DFT results

trigonal W₃VS₅Se₃ (No. 156), v(S)⁰ center (site 5 of 5), 36-atom host supercell / PBEsol+DMFT / highest long-lived on-site d-electron moment in the paramagnetic (PM) phase: 0.513 Bohr magnetons / maximum instantaneous local moment of a d shell: 1.841 Bohr magnetons
Hf5TiC3N3 (P3m1), Si substituting for C (site 1 of 3), 1 in 9 / optPBE-vdW / density of states N(E) averaged over approximately EF ± 0.4 eV: 0.268 states/eV per atom
monoclinic WMoS₂Se₂ (No. 12) / vdW-DF3-opt2 / calculated lowest direct band-gap energy E_dir: 1.490 eV [experimental value: WMoS2Se2 (alloy, P63/mmc): optical gap 1.74 eV (nanostructure, UV-Vis absorbance)]
MgY3Ag4 (P4/mmm), Sr substituting for Y (site 3 of 3), 1 in 12 / DFT (r2SCAN) / substitution energy E_sub: 0.52 eV
tetragonal Sc₃Cu₂Al (No. 123), (101) facet, 9.2 Å thick film / WC (remark: doubtful: it includes the strain energy of another functional's geometry) / surface formation energy: 1.91 J/m²
tetragonal Rh₈Al (No. 139), (110) facet, 17.0 Å thick film / DFT (r2SCAN) / E_vac − EF: 4.95 eV
orthorhombic AuCu₂Zn (No. 47), Ag(Cu) center, 1 of 16 replaced / DFT (r2SCAN) / density of states N(E) averaged over approximately EF ± 0.4 eV: 0.273 states/eV per atom
orthorhombic CaLa₂Zn (No. 71) / DFT (r2SCAN) / density of states N(E) averaged over approximately EF ± 0.2 eV: 0.894 states/eV per atom / average electron speed at the Fermi level: 3.367 10⁵ m/s
tetragonal Mn₈Ge (No. 139) / r²SCAN+rVV10 / atomic volume: 10.7 Å³/atom
BiSeI (P21/m), sheet, 2 layers / HSE06+D3 / calculated lowest direct band-gap energy E_dir: 2.465 eV / reciprocal of the direction-averaged inverse hole effective mass: 1.254 mₑ [experimental value: BiSeI (Pnma): smallest direct gap 1.39 eV (film, room-temperature photoluminescence peak)]
cubic FeRhPdZn (No. 216), (110) facet, 6.3 Å thick film / HISS / calculated band gap: 0.00 eV
tetragonal TiPd (No. 123), In(Pd) center, 1 of 16 replaced / DFT (r2SCAN) / density of states N(E) averaged over approximately EF ± 0.4 eV: 1.115 states/eV per atom
tetragonal Ta₈Rh₂GaSn (No. 89) / optB88-vdW / density of states N(E) averaged over approximately EF ± 0.4 eV: 0.880 states/eV per atom
Mg2MnCl6, sheet / DFT (r2SCAN) / valence band maximum below the vacuum level: 6.96 eV
triclinic Ag₂AlAsS₄ (No. 1), V(S)⁰ center (site 2 of 4), 32 atoms per supercell, pure elements as reference / DFT (r2SCAN) / formation energy: 1.72 eV
TaCrAlC (P63mc), (10-10) surface, 10.3 Å film / DFT (r2SCAN) / density of states N(E) averaged over approximately EF ± 0.2 eV: 0.451 states/eV per atom / spin polarization near the Fermi level: 21.27 %